Simulation summary

* monoclinic ordered YScSe1.5S0.5 in Pm, monoclinic: DFT-r2SCAN theoretical density 5.166 g/cm³, mean NN distance 2.680 angstrom, cell parameter a 6.673 angstrom, unit-cell edge length b 3.838 angstrom, cell parameter along the c axis 7.096 angstrom, β (conventional cell) 108.3 deg
* monoclinic Sn3Zn7 in C2/m, monoclinic: DFT-PBEsol theoretical density 7.253 g/cm³, mean NN distance 2.606 angstrom, cell parameter a 14.11 angstrom, unit-cell edge length b 3.926 angstrom, cell parameter along the c axis 7.264 angstrom, β (conventional cell) 112.2 deg
* cubic In4ZrY in F-43m, cubic: DFT-r2SCAN theoretical density 7.512 g/cm³, mean NN distance 3.088 angstrom, cell parameter a 8.269 angstrom, ⟨d_NN⟩ (In site, 6-fold coordination) 2.923 angstrom
* tetragonal Bi2LuO4Cl in P4/mmm, tetragonal: DFT-PBEsol theoretical density 8.955 g/cm³, mean NN distance 2.371 angstrom, cell parameter a 3.817 angstrom, cell parameter along the c axis 8.810 angstrom, ⟨d_NN⟩ (Lu site, 8-fold coordination) 2.330 angstrom [experiment: a = 3.823, c = 8.856 Å (diffraction)]
* orthorhombic Co5IrNb2 in Amm2, orthorhombic: DFT-r2SCAN theoretical density 11.34 g/cm³, mean NN distance 2.492 angstrom, cell parameter a 4.180 angstrom, unit-cell edge length b 5.235 angstrom, cell parameter along the c axis 9.000 angstrom, ⟨d_NN⟩ (Nb site, 12-fold coordination) 2.614 angstrom
* tetragonal Mg2Ba2P2O in I4/mmm, tetragonal: DFT-PBEsol theoretical density 4.345 g/cm³, mean NN distance 2.506 angstrom, cell parameter a 4.308 angstrom, cell parameter along the c axis 16.53 angstrom, ⟨d_NN⟩ (Mg site, 2-fold coordination) 2.154 angstrom
* monoclinic Sn2AgP3 in Cc, monoclinic: DFT-PBEsol theoretical density 4.996 g/cm³, mean NN distance 2.459 angstrom, cell parameter a 7.069 angstrom, unit-cell edge length b 12.30 angstrom, cell parameter along the c axis 7.091 angstrom, β (conventional cell) 109.1 deg
* orthorhombic Ga3Rh6Zr2Hf in Immm, orthorhombic: DFT-r2SCAN theoretical density 10.64 g/cm³, mean NN distance 2.722 angstrom, cell parameter a 4.217 angstrom, unit-cell edge length b 6.947 angstrom, cell parameter along the c axis 12.65 angstrom, average nearest-neighbor distance around Hf (CN = 12) 2.806 angstrom
* monoclinic PbHgSe2 in Cm, monoclinic, 4 GPa: DFT-r2SCAN theoretical density 8.812 g/cm³, mean NN distance 2.634 angstrom, ⟨d_NN⟩ (Pb site, 4-fold coordination) 2.987 angstrom
* Au3Cu2Ag in C2/m: DFT-PBEsol theoretical density 15.09 g/cm³, mean NN distance 2.714 angstrom, cell parameter a 8.721 angstrom, cell parameter along the c axis 5.577 angstrom, β (conventional cell) 106.6 deg, average nearest-neighbor distance around Cu (CN = 12) 2.767 angstrom
* tetragonal Ag4OBrI in I4mm, tetragonal: DFT-HSE06 theoretical density 7.080 g/cm³, mean NN distance 2.451 angstrom, cell parameter a 4.456 angstrom, cell parameter along the c axis 15.46 angstrom, mean radius of the first coordination shell around the silver site 2.297 angstrom
* SrBaSeTe in R3m: DFT-r2SCAN theoretical density 4.821 g/cm³, mean NN distance 3.277 angstrom, cell parameter a 4.711 angstrom, cell parameter along the c axis 23.20 angstrom, ⟨d_NN⟩ (Ba site, 6-fold coordination) 3.396 angstrom
* rhombohedral RbHS in R3m, rhombohedral, 3 GPa: DFT-r2SCAN theoretical density 2.961 g/cm³, mean NN distance 1.890 angstrom, shortest interatomic distance involving Rb 2.988 angstrom
* orthorhombic IrTaHf2O8 in Cmm2, orthorhombic: DFT-r2SCAN theoretical density 9.945 g/cm³, mean NN distance 2.015 angstrom, cell parameter a 6.746 angstrom, unit-cell edge length b 6.764 angstrom, cell parameter along the c axis 6.281 angstrom, ⟨d_NN⟩ (Ta site, 6-fold coordination) 1.993 angstrom
* ScPtAl in P-62m: DFT-r2SCAN theoretical density 8.468 g/cm³, mean NN distance 2.675 angstrom, ⟨d_NN⟩ (Al site, 10-fold coordination) 2.887 angstrom
* orthorhombic Ag2GeTe3 in Imm2, orthorhombic: DFT-r2SCAN theoretical density 5.917 g/cm³, mean NN distance 2.666 angstrom, cell parameter a 4.462 angstrom, unit-cell edge length b 13.24 angstrom, cell parameter along the c axis 6.378 angstrom, ⟨d_NN⟩ (Ge site, 4-fold coordination) 2.661 angstrom